Al$_{5}$In in P4/mmm, No. 123, (110) surface, t$_{film}$ = 8.3 Å / DFT-PBEsol / work function 4.3 eV
Hf2NiCu3Al2 in P3m1, (11-20) surface, 10.4 Å film / r2SCAN+rVV10 / density of states within about 0.2 eV of the Fermi level 0.536 states/eV per atom
Cd$_{2}$Hg$_{2}$MgTe$_{5}$ in Imm2, No. 44, (100) surface, t$_{film}$ = 9.2 Å / vdW-DF-C09 / ionization energy 5.3 eV
Cl$_{6}$CsV in F-43m, No. 216 / DFT-PBEsol / electron effective mass 2.25 electron masses
Cu$_{2}$HfS$_{3}$ in P2$_{1}$/m, No. 11, (100) surface, t$_{film}$ = 6.0 Å / DFT-PBEsol / surface energy 0.3 J/m²
C2N2H5Cl in Cmc21, sheet, 1 layer / SevenNet-0+D3(BJ) (machine-learned potential) (remark: doubtful: it relaxed to a cell whose proportions differ from the given one's by over 8%) / cleavage energy 0.2 J/m²
Cd5S2Se3 in Imm2, (100) surface, 8.5 Å film / HSEsol / calculated smallest direct gap 2.305 eV
CoF$_{6}$In in R-3, No. 148, Pb$_\text{In}$ center, on 1 of 4 sublattice sites / DFT (LDA) / substitution energy 1.8 eV
N$_{5}$Nb$_{2}$Zr$_{3}$ in C2/m, No. 12 / DFT-PBEsol / elastic Debye temperature 666.7 K
HfMoZnZr in P4mm, No. 99, (110) surface, t$_{film}$ = 4.8 Å / HSE12+SOC / density of states within about 0.2 eV of the Fermi level 0.563 states/eV per atom
Sc6N5 in C2/m, neutral N vacancy (site 3 of 3), 33-atom cell / DFT-r2SCAN / mean outward shift of the defect site's first shell of neighbours 0.075 Å / largest shift of a host atom 0.083 Å
AuSb$_{4}$Sn$_{5}$ in I4/mmm, No. 139 / DFT-PBEsol / volume 27 Å³ per atom
Hg$_{2}$STe$_{5}$Zn$_{4}$ in P1, No. 1, Cu$_\text{Zn}$ center (site 4 of 4), on 1 of 12 sublattice sites / DFT-PBEsol / substitution energy 1.1 eV
Ca$_{2}$O$_{6}$PbZr in R3, No. 146 / DFT-r2SCAN / calculated widest gap near the Fermi level 3.001 eV / calculated gap between filled and empty levels 3.001 eV
Al$_{2}$Au$_{2}$Zn in Pmmn, No. 59, (100) surface, t$_{film}$ = 10.7 Å / SOGGA (remark: doubtful: it includes the strain energy of another functional's geometry) / surface energy 1.2 J/m²
O$_{3}$SrTc in C2/m, No. 12, (100) surface, t$_{film}$ = 12.2 Å / DFT-HSE06 / mean distance to the nearest neighbour 1.984 Å / distance between the film's outermost nuclei 9.847 Å / shortest distance between two atoms 1.797 Å
KGaTe2 in I-42d / PET-OMat-S (machine-learned potential) / volume 38 Å³ per atom
Ag$_{3}$Ba$_{4}$Pd in Pmm2, No. 25, Au$_\text{Pd}$ center, on 1 of 4 sublattice sites / DFT-HSE06 / substitution energy -0.1 eV
Bi$_{6}$S$_{5}$SeTe$_{3}$ in Cm, No. 8 / HSE06+D3 / mean distance from Se to its 3 nearest neighbours 2.850 Å / mean distance from S to its 3 nearest neighbours 2.734 Å
AsTeU in P4/nmm, No. 129, (100) surface, t$_{film}$ = 4.1 Å / PBEsol+SOC (remark: doubtful) / surface energy 0.8 J/m²
Bi$_{2}$SeTe$_{2}$ in P2$_{1}$/m, No. 11, (010) surface, t$_{film}$ = 8.7 Å / HSE12s (remark: doubtful: the cells may differ in a second way, such as a distortion that only some of them made, so their differences needn't come from the stated change) / calculated smallest direct gap 1.159 eV; vs experimental value: bulk Bi2SeTe2 (kawazulite, rhombohedral tetradymite-type, R-3m): band gap = 0.3 eV (single crystal, 295 K, infrared reflectance with Kramers-Kronig analysis)
HfTi2Ga2 in P4/mbm / DFT-PBEsol / volume 17 Å³ per atom
Ba$_{2}$Nb$_{5}$O$_{9}$ in P4/mmm, No. 123, Rb$_\text{Ba}$ center, on 1 of 4 sublattice sites / mBEEF (remark: doubtful: it includes the strain energy of another functional's geometry) / substitution energy 1.8 eV
AlLiO$_{6}$Si$_{2}$ in C222, No. 21, Hg$_\text{Al}$ center, on 1 of 4 sublattice sites / MACE-MPA-0 (machine-learned potential) / substitution energy 8.4 eV
Ba$_{5}$O$_{14}$V$_{5}$ in P-3m1, No. 164, Rh$_\text{V}$ center (site 1 of 3), on 1 of 5 sublattice sites / MS-B86bl / density of states within about 0.4 eV of the Fermi level 0.221 states/eV per atom / spin polarisation near the Fermi level 95.08 % / net spin moment of the cell 5.001 μB / largest spin moment on one atom 1.917 μB
Al$_{6}$AsP$_{5}$ in Cm, No. 8 / DFT-PBEsol / bulk modulus 84 GPa
MoN$_{5}$TaW$_{3}$ in P3m1, No. 156, P$_\text{N}$ center (site 1 of 5), on 1 of 20 sublattice sites / DFT-r2SCAN / density of states within about 0.4 eV of the Fermi level 0.421 states/eV per atom
Cd2Be4Se5S in P1 / DFT-PBEsol / volume 20 Å³ per atom
FeHf$_{2}$Si$_{2}$ in C2/m, No. 12, Al$_\text{Si}$ center (next to 1 Fe, 7 Hf and 1 Si), on 1 of 12 sublattice sites / DFT-r2SCAN / lattice constant a 9.741 Å / lattice constant b 3.888 Å / lattice constant c 9.370 Å / mean distance from the doped site to its 9 nearest neighbours 2.726 Å / change in volume per atom 0.866 %
N$_{4}$Nb$_{2}$TaV in P3m1, No. 156, v$_\text{V}^{0}$ center, 32-atom host supercell, chemical potentials taken from the elemental phases / r2SCAN+D3(BJ)-ATM / formation energy 4.2 eV
Al$_{2}$MoRu$_{3}$ in P4/mmm, No. 123, (110) surface, t$_{film}$ = 6.3 Å / DFT-r2SCAN / mean distance to the nearest neighbour 2.561 Å / distance between the film's outermost nuclei 4.392 Å / shortest distance between two atoms 2.518 Å
Ag3InGa3 in P63/mmc, (0001) surface, 7.1 Å film / DFT-PBEsol / work function 4.3 eV